A (11$\bar{2}$0)-cut slab of ordered In$_{0.5}$Ga$_{0.5}$P$_{0.5}$As$_{0.5}$ (slab thickness of about 8 Å, indexed in the ordered cell, As atoms nearest the surface replaced with Sb) was studied in GGA-PBEsol, where its calculated lowest direct bandgap equals 1.463 eV.
Sb$_2$SeTe$_2$ (No. 160) was studied in HSE, where its calculated lowest direct bandgap equals 0.296 eV. Experimentally, Sb2SeTe2 (alloy, R-3m) has a band gap of 0.24 eV (300 K, infrared transmission).
Within HSE06@PBE, ordered Ga$_{0.2}$Al$_{0.8}$As (No. 44) is found to have a calculated lowest direct bandgap of 2.100 eV.
A sheet of Zr2SnPtS8 (C2/m) (1 layer) was studied in PBE0@PBE, where its calculated lowest direct bandgap equals 2.491 eV.
Within HSE06@PBE, the (10$\bar{1}$0) facet of Ga$_3$AlIn$_2$N$_6$ (gallium aluminum indium nitride) (No. 157) (14.8 Å thick film) is found to have a calculated lowest direct bandgap of 2.397 eV.
The (110) facet of Cs$_2$YAgF$_6$ (cesium yttrium silver fluoride) (No. 225) (13.3 Å thick film) was studied in r²SCAN+D3(BJ), where its calculated lowest direct bandgap equals 3.201 eV.
Within HSE, a (10$\bar{1}$0)-cut slab of aluminum arsenide (roughly 14 angstroms thick) is found to have a calculated lowest direct bandgap of 2.340 eV.
Within GGA-PBEsol, the (100) facet of ordered GaP$_{0.5}$Sb$_{0.5}$ (No. 31) (6.2 Å thick film) is found to have a calculated lowest direct bandgap of 0.936 eV.
The (11$\bar{2}$0) facet of ordered Si$_{0.5}$Ge$_{0.5}$ (No. 164) (9.9 Å layer with hydrogen surface passivation) was studied in GGA-PBE, where its calculated lowest direct bandgap equals 1.296 eV.
A (001)-cut slab of indium(I) iodide (~12 Å thick, outermost In replaced by Tl) was studied in RPBE+D3, where its calculated lowest direct bandgap equals 1.652 eV.
3R-WS2 (R3m) was studied in revTPSS, where its calculated lowest direct bandgap equals 1.858 eV. In experiments on it, the smallest direct gap is 2.06 eV (3R, 77 K, A exciton transition energy, exciton binding not added).
Within HSE, the (100) facet of ordered AlP$_{0.5}$As$_{0.5}$ (No. 115) (6.0 Å thick film) is found to have a calculated lowest direct bandgap of 1.152 eV.